{"formula": "WMo2S6", "case": "sheet", "xc": "evGW0@PBEsol", "calculated smallest direct gap [eV]": 2.747}
{"formula": "C4H6N4O3S2", "sg": "#2", "case": "under 6 GPa", "xc": "DFT-LDA", "calculated smallest direct gap [eV]": 2.999}
{"formula": "scandium indium aluminum nitride ScInAlN3", "sg": "#156", "case": "+2.4% uniaxial deformation along [0001]", "xc": "HSE06 hybrid DFT", "calculated smallest direct gap [eV]": 1.865}
{"formula": "CaBAsO5", "sg": "#152", "xc": "vdW-DF-C09", "calculated smallest direct gap [eV]": 3.214}
{"formula": "LuBiC3N6", "sg": "#146", "case": "ε_biax = +1% in the (0001) plane", "xc": "r2SCANh", "calculated smallest direct gap [eV]": 4.044}
{"formula": "β-gallium sesquiselenide", "sg": "#9", "case": "+1.8% [100]/[010] shear strain", "xc": "TM", "calculated smallest direct gap [eV]": 1.428, "experiment": "unstrained Ga2Se3 (β, Cc): band gap 1.98 eV (300 K, electrical)"}
{"formula": "silver copper vanadium selenide AgCu2VSe4", "sg": "#111", "xc": "PBEsol+SOC", "calculated smallest direct gap [eV]": 1.087}
{"formula": "C26H10F4S4", "sg": "P21/c", "xc": "HSE06+D3(BJ)", "calculated smallest direct gap [eV]": 2.848, "hole mass (harmonic mean over directions) [m_e]": 5.147}
{"formula": "LaF2I", "sg": "#166", "case": "ε_biax = +3% in the (0001) plane", "xc": "DD-r2SCANH", "calculated smallest direct gap [eV]": 6.042}
{"formula": "2H-MoTe2", "sg": "P63/mmc", "case": "+0.75% biaxial strain in the (11-20) plane", "xc": "HISS", "calculated smallest direct gap [eV]": 1.398, "experiment": "unstrained MoTe2 (P63/mmc): smallest direct gap 1.06 eV (spectroscopic ellipsometry)"}
{"formula": "CsNaCd2Sb2", "sg": "P-3m1", "case": "+1.5% uniaxial strain along [1-100]", "xc": "HSE06 hybrid DFT", "remark": "doubtful", "calculated smallest direct gap [eV]": 0.334}
{"formula": "LaCu2BiO2S2", "sg": "#35", "xc": "HSE06 hybrid DFT", "calculated smallest direct gap [eV]": 2.275, "median energy of the optical transitions [eV]": 6.517}
{"formula": "KP3O8", "sg": "C2/m", "xc": "DD-r2SCANH", "calculated smallest direct gap [eV]": 9.575, "median energy of the optical transitions [eV]": 18.52}
{"formula": "stannite-type CuMn2InSe4", "xc": "HSE06 hybrid DFT", "calculated smallest direct gap [eV]": 1.900, "hole mass (harmonic mean over directions) [m_e]": 0.547, "largest spin moment on one atom [μB]": 4.512}
{"formula": "indium gallium arsenide In6GaAs7", "sg": "#146", "case": "at the lattice parameters of In6GaP7", "xc": "GAM", "calculated smallest direct gap [eV]": 0.418}
{"formula": "inverse perovskite Ca3SnO", "xc": "r2SCAN50", "calculated smallest direct gap [eV]": 2.412}